Computed values

| compound | space group | system | theory | remark | result | measured |
|---|---|---|---|---|---|---|
| InAl2GaO6 | R3 | neutral Al vacancy (site 2 of 2), 40-atom cell | DFT-PBE | - | theoretical maximum gap around the Fermi energy 2.615 eV; theoretical occupied-unoccupied gap 0.000 eV | - |
| GeSi2N4 | #11 | - | DFT-PBEsol | doubtful | heat of formation -0.90 eV/atom | - |
| SrMgAlTaO6 | #216 | - | MACE-MPA-0 (machine-learned potential) | - | mean atomic volume 11.7 Å^3/atom | - |
| In3P2As | Imm2 | - | PET-MAD-S 1.6+D3(BJ) (machine-learned potential) | without LO-TO splitting | highest phonon wavenumber at q = 0 (without LO–TO splitting) 326 cm^-1 | - |
| rock-salt TiN | Fm-3m | neutral N interstitial, 54-atom cell | optB86b-vdW | - | N(E) within ~0.4 eV of EF 0.384 states/eV per atom | - |
| LiAg | #166 | Zn incorporated on the Li sublattice (ZnLi), 1 in 16 | PET-OMat-S (machine-learned potential) | - | energy of substitution -0.03 eV | - |
| Ba2AlTaO6 | #123 | neutral O self-interstitial (O_i), 30-atom cell, from the pure elements | DFT (LDA) | - | ΔEf 1.03 eV | - |
| Bi2Te3 | #166 | - | PBE+D3(BJ) | - | unit-cell parameter a 4.387 Å; cell parameter along the c axis 30.28 Å; crystallographic density Dx 7.905 g/cm³; average nearest-neighbor distance 3.103 Å; mean layer spacing 10.09 Å | a = 4.383 Å (rhombohedral alpha, hexagonal setting), density 7.73 g/cm³ (298 K) |
| BiSbSeTe2 | R3m | sheet, 3 layers | HSE06@PBE | doubtful | electron affinity 4.51 eV | - |
| In2Ga2SSe3 | #156 | neutral In monovacancy (VIn) (site 2 of 2), 32-atom cell | PBE+D3(BJ) | doubtful: the moment doesn't fit the electron count, so bands are partly filled on this k-mesh | theoretical maximum gap around the Fermi energy 0.344 eV; theoretical occupied-unoccupied gap 0.000 eV | - |
| ZrTi2N3 | Immm | (010) surface, 8.8 Å film | rev-vdW-DF2 | - | work function φ 2.91 eV | - |
| NbS2 | P63/mmc | sheet, 1 layer | DFT-PBE | doubtful: it includes the strain energy of another functional's geometry | heat of formation -1.10 eV/atom | - |
| PdNi | #166 | (11-20) facet, 5.3 Å film | DFT-PBE | doubtful: it includes the strain energy of another functional's geometry | specific surface energy 1.69 J/m² | - |
| VNbO4 | #22 | - | PET-OMat-S (machine-learned potential) | - | mean atomic volume 12.9 Å^3/atom | - |
| Zr2Ir | #140 | (101) facet, 8.5 Å film | DFT-r2SCAN | - | N(E) within ~0.2 eV of EF 0.977 states/eV per atom | - |
| perovskite CsCaF3 | - | - | PW91 | - | mean atomic volume 19.0 Å^3/atom | - |
| Al3InSe4 | P1 | - | PET-OMat-S+D3(BJ) (machine-learned potential) | - | Γ-point frequency of the computational cell's topmost phonon branch 418.0 cm^-1 | - |
| TiVSi4 | #22 | - | AM05 | - | N(E) within ~0.4 eV of EF 0.350 states/eV per atom | - |
| Sn2ZnO3 | #11 | two-dimensional structure, 1 layer | PBE+D3(BJ) | - | electron affinity 2.88 eV | - |
| TaWMo | #107 | (110) facet, 4.5 Å film | DFT-PBEsol | - | work function φ 4.60 eV | - |
| AlBN2 | #156 | - | DFT-PBEsol | - | unit-cell parameter a 2.853 Å; cell parameter along the c axis 4.675 Å; crystallographic density Dx 3.316 g/cm³; average nearest-neighbor distance 1.641 Å; shortest nearest-neighbor distance 1.516 Å | - |
| NbMoW2Se8 | Pmm2 | - | r2SCAN+D3(BJ) | - | N(E) within ~0.4 eV of EF 0.235 states/eV per atom; formation energy referenced to the Pmm2 phases of NbMo3Se8 and NbW3Se8 -1.684 meV atom⁻¹ | - |
| CuMnSe2 | #166 | (11-20) facet, 5.6 Å film | DFT-PBE | - | N(E) within ~0.2 eV of EF 0.442 states/eV per atom; spin polarisation near the Fermi level 53.04 %; largest single-site spin moment (m_max) 4.153 μ_B | - |
| Y2ClF | #160 | (11-20) facet, 7.4 Å film | DFT-PBE | - | average nearest-neighbor distance 2.443 Å; film thickness (nucleus to nucleus) 5.956 Å; shortest nearest-neighbor distance 2.132 Å | - |